Computed values

## B31 NiSi
DFT-PBEsol results
average volume per atom: 11.8 Å³ per atom
lab value: volume 12.10 Å³/atom (diffraction)

## WC-type VN
DFT-r2SCAN results
electronic DOS g(EF): 0.102 states/eV per atom

## CsAgO in Cmcm
DFT-PBEsol results
calculated direct gap Eg,dir: 1.436 eV

## Ru4Ir in P-3m1, uniaxial strain ∥ [0001]: -1.5%
CHGNet 0.3.0 (machine-learned potential) results
strain energy per atom: 2.364 meV/atom
tension-positive uniaxial stress: -3.534 GPa

## ZrO2 in Pca2_1, (001)-plane biaxial strain: +0.5%
DFT-PBEsol results
remark: doubtful
me*: 1.85 m0

## CdZnS2 in P3m1, (0001)-plane biaxial strain: -4.5%
DFT-PBE results
strain energy per atom: 32.84 meV/atom
⟨σ∥⟩ (tension positive): -5.317 GPa

## Ba3ZrTi2O9 in Pmm2, -1% uniaxial strain along [001]
DFT-PBEsol results
average volume per atom: 13.3 Å³ per atom

## Cu2GaAlO4 in P2/m
MACE-MPA-0 (machine-learned potential) results
remark: without LO-TO splitting
highest phonon wavenumber at q = 0 (without LO–TO splitting): 670 cm⁻¹